rev-vdW-DF2 run on ordered Ga₀.₂₅Al₀.₇₅ (space group C2/m, no. 12), +3% biaxial strain in the (001) plane finished: calculated band gap Eg = 0.00 eV
HSEsol run on ordered Sn₀.₂₅Ge₀.₇₅O₂ (space group C2/m, no. 12) finished: calculated band gap Eg = 2.62 eV
r2SCAN meta-GGA run on PtMo₂Se₂Te₄ (space group P3m1, no. 156) finished: calculated band gap Eg = 0.00 eV
HSE06@PBE run on barium zirconium lead oxide Ba₂ZrPbO₆ (space group P4/mmm, no. 123) finished: calculated band gap Eg = 1.59 eV
r2SCAN meta-GGA run on B20 iron monosilicide, +1.6% biaxial strain in the (001) plane, other dimensions held finished: calculated band gap Eg = 0.29 eV; vs measured: unstrained FeSi (P213): band gap = 0.06 eV (electrical transport)
B3PW91 run on Al₄P₂AsSb (space group P4̄2m, no. 111), -3.6% uniaxial strain along [110] finished: calculated band gap Eg = 1.37 eV
GGA-PBEsol run on CuPt-type In₀.₅Ga₀.₅P, at 1 GPa finished: calculated band gap Eg = 0.72 eV; vs measured: In0.5Ga0.5P (R3m) at ambient pressure: band gap = 1.8 eV (spontaneously ordered sample, approximate value)
r2SCAN meta-GGA run on ordered In₀.₂Ga₀.₈P (space group I4̄, no. 82), on the lattice of InGa4As5 finished: calculated band gap Eg = 1.10 eV
GGA-PBEsol run on InGa₂PBi₂ (space group I4̄m2, no. 119), +3% biaxial strain in the (001) plane, other dimensions held finished: calculated band gap Eg = 0.00 eV
GGA-PBEsol run on D03 Cu3Al (space group Fm-3m), at 12 GPa finished: calculated band gap Eg = 0.00 eV
GGA-PBEsol run on CuCo2O4 (space group Fd-3m) finished: calculated band gap Eg = 0.00 eV; vs measured: optical gap = 1.38 eV (spinel, powder, direct transition, 32 nm crystallites, diffuse reflectance)
HSE06@PBE run on cadmium sulfide (space group P6₃mc, no. 186) finished: calculated band gap Eg = 2.14 eV; vs measured: CdS (phase not stated): band gap = 2.4 eV (direct, bulk)
r2SCAN meta-GGA run on SnSiGe2 (space group Pmm2), -3% biaxial strain in the (010) plane finished: calculated band gap Eg = 0.00 eV
HSE06@PBE run on Sn₂SbPCl₂, 2D sheet finished: calculated band gap Eg = 1.48 eV
HSE06@PBE run on ordered Cd₀.₇₅Zn₀.₂₅S (space group P4̄3m, no. 215), on the lattice of Cd3ZnSe4 finished: calculated band gap Eg = 1.89 eV
r2SCAN meta-GGA run on CSi₃ (space group R3̄m, no. 166) finished: calculated band gap Eg = 0.00 eV